DFT results

AlGa$_{2}$N$_{3}$ (Cmc2$_{1}$) / DFT-HSE06 / calculated E$_{g}$^dir 4.06 eV [lab value: AlGa2N3 (alloy, P63mc): band gap = 4.09 eV (film, photoluminescence peak)]
Ta4CN (C2/m), (111) surface / BEEF-vdW, on RPBE's structures / adsorption energy ΔE_O calculated with the BEEF-vdW functional -2.77 eV
GaZn$_{2}$AgSe$_{4}$ (I$\bar{4}$2m) / a search for surface states (r²SCAN+rVV10) (remark: may differ on a face or cut of like energy) / calculated in-gap extent of unoccupied surface states below the bulk CBM 0.00 eV / calculated band gap narrowing due to occupied surface states 0.00 eV / calculated combined extension of occupied and unoccupied surface states into the gap 0.00 eV
HgAg$_{2}$GeSe$_{2}$S$_{2}$ (Pc) / DFT-r2SCAN / formation enthalpy -0.3 eV per atom
monoclinic HfO$_{2}$ / HSE06 (on a learned potential's structures, which DFT didn't relax again where its forces were small, with any size correction from that potential's own relaxations, and in HSE06's lattice) / HSE06 3D percolation barrier for interstitial H migration 1.447 eV
FeAg$_{24}$P$_{23}$S$_{24}$ (Cm) / DFT-r2SCAN / formation enthalpy -0.1 eV per atom
Nb$_{3}$Ta$_{3}$Ti (P2$_{1}$/m) / DFT-r2SCAN / calculated density 11.53 g/cc / E$_{hull}$ (compound itself excluded from the hull) 29 meV/atom / cohesive energy of the solid 6.81 eV per atom / total DOS at the Fermi energy 1.46 per eV per atom
Pb4Hf3TeO13 (R3m) / HSE06, of the electrons alone, at long wavelengths / linear birefringence 0.018 / index of refraction 2.194